crystal; symmetry; system; theory; average volume per atom [Å³ per atom]; measured
post-perovskite calcium iridate; -; -; PBEsol; 11.2; volume 11.31 Å³/atom (293 K, diffraction)
ordered Sn0.25Ge0.75Te; #65; -; PBE; 28.5; -
CdSnTe2; #123; -; PET-OMAD-S (machine-learned potential); 28.7; -
ordered Ge0.5Si0.5S2; #82; [110] axis strained uniaxially by +1.2%; WC; 22.8; -
HgCd5Se6; #164; -; PET-OMAD-S (machine-learned potential); 22.4; -
delafossite CuLaO2; -; -; PBE; 18.4; volume 18.10 Å³/atom (diffraction)
BN; F-43m; -; r2SCAN+D3(BJ); 5.8; volume 5.91 Å³/atom (diffraction)
Ti2Pt; #225; -; PBEsol; 18.4; -
BiSbSe3; #12; -; r2SCAN+D3(BJ); 28.5; -
HfV2O7 (hafnium vanadate); #205; -; PBEsol; 17.4; volume 16.77 Å³/atom (diffraction)
MgZnO2; R-3m; -1.2% biaxial strain in the (0001) plane; PBEsol; 9.4; -
SnGeAs2; I-42d; -; PBEsol; 24.0; -
Al6P5As; Cm; -; optB88-vdW; 21.7; -
PbSi; #216; -; MS2; 30.2; -
VHf2C3; #10; -; PET-OMat-S (machine-learned potential); 11.4; -
NbC (niobium(IV) carbide); #187; -; PBEsol; 11.3; NbC (Fm-3m): volume 11.16 Å³/atom (diffraction)
IrRhCo2; Cm; -2% uniaxial strain along [010]; PET-OMat-S (machine-learned potential); 12.4; -
MgAs2O6; #136; -; PBEsol; 9.5; -
ordered Si0.5Ge0.5; #166; -; PET-MAD-S 1.6 (machine-learned potential); 21.4; -
ZnSe (zinc(II) selenide); #225; -; RPBE; 20.1; ZnSe (F-43m): volume 22.76 Å³/atom (diffraction)
ordered Sn0.5Si0.5O2; #216; at 2 gigapascals; PBEsol; 22.1; -
MoZrSe3Te; #156; (0001)-plane biaxial strain: -2.4%; rev-vdW-DF2; 22.7; -
spinel Ni2CoS4; #227; (001)-plane biaxial strain: +1.2%; r2SCAN; 14.7; -
Co4RuSi10; #139; (001)-plane biaxial strain: -1%; PBE; 13.2; -